Computed values

LDA predicts that SnGe in I-4m2 has a volume of 22.0 Å3/atom. LDA gives Zn2As2O7 in C2/m a calculated minimum direct band gap of 2.491 eV. r2SCAN predicts that W3Mo5N8 in P3m1 has a volume of 10.1 Å3/atom. MACE-MPA-0 (machine-learned potential) gives In3GaS6 in R3 (+1.5% equibiaxial strain in (0001)) a volume of 22.0 Å3/atom. MACE-MPA-0 (machine-learned potential) predicts that TaNbO5 in Pm ([001] axis strained uniaxially by -3%) has a volume of 14.2 Å3/atom. r2SCAN gives Pt2NCl in P-4m2 a ρ_calc of 11.77 g/cm³, an average distance from each atom to its closest neighbor of 2.138 Å, a cell parameter a of 3.082 Å, a c-axis lattice parameter of 6.532 Å and an avg. NN distance at the Cl site (4 neighbors) of 2.494 Å. PET-OMat-S (machine-learned potential) gives B2 CsCl (+0.5% equibiaxial strain in (001)) a volume of 37.6 Å3/atom. As measured, unstrained CsCl (Pm-3m) has a volume of 34.84 Å³/atom (diffraction). PBE+D3 gives HgPbO3 in R32 a volume of 15.2 Å3/atom. optB88-vdW gives SnGe7 in Amm2 ([100] axis strained uniaxially by -2%) a volume of 25.8 Å3/atom. PET-OMat-S (machine-learned potential) predicts that tetragonal GeO2 (biaxially strained by +2% in the (001) plane, cell otherwise fixed) has a total energy per atom referenced to zero strain of 8.526 meV atom⁻¹ and an average in-plane stress (tensile positive) of 6.496 GPa. PBE gives Sn3SiO8 in R-3 a G_VRH of 107.7 GPa, an E_Hill of 276.4 GPa, a C11 of 384.7 GPa, a C12 of 157.9 GPa and a C13 of 103.4 GPa. PW91 predicts that V4AlC3 MAX phase has a calculated energy gap of 0.00 eV. WC gives NaCl-type LaAs ([111] axis strained uniaxially by +0.5%) (remark: doubtful) an electronic DOS in a window of about ±0.2 eV centered on the Fermi energy of 0.113 states/eV per atom. r2SCAN+rVV10 gives 1T-TiSe2 in P-3m1 an electronic DOS in a window of about ±0.2 eV centered on the Fermi energy of 0.245 states/eV per atom and an average vF of 3.940 10⁵ m/s. HSE06 predicts that Sn3Ge3Si2 in P3m1 (remark: doubtful: the step to a band edge, which was taken from another method's bands, may not hold here) has a calculated minimum direct band gap of 0.439 eV. LDA predicts that Sc2InGaN4 in Fmmm has a relative energy vs. Pmm2 ordering of 6.360 meV atom⁻¹. RPBE gives RbSnI3 in Pm-3m a G_VRH of 6.28 GPa, an E_Hill of 16.28 GPa, a C11 of 30.68 GPa, a C12 of 4.64 GPa and a C44 of 3.67 GPa. HSE06 gives Cs2ScTlCl6 in Fm-3m (biaxially strained by +1.6% in the (001) plane, cell otherwise fixed) a calculated minimum direct band gap of 4.700 eV. r2SCAN gives CaSnHf2O6 in P4/mmm a volume of 13.6 Å3/atom. PBE gives a sheet of PtSe2 a calculated energy gap of 1.42 eV. PBEsol predicts that Co4N in P-43m has a magnetization M of 0.70 μB/atom. r2SCAN predicts that hexagonal CsCdBr3 (remark: doubtful) has a hole eff. mass (directional harmonic avg.) of 0.967 m₀. PBEsol predicts that TaNb3Se8 in P2/m has an avg. NN distance at the Se site (3 neighbors) of 2.560 Å. WC gives AlGaN2 in P3m1 a hole eff. mass (directional harmonic avg.) of 0.643 m₀.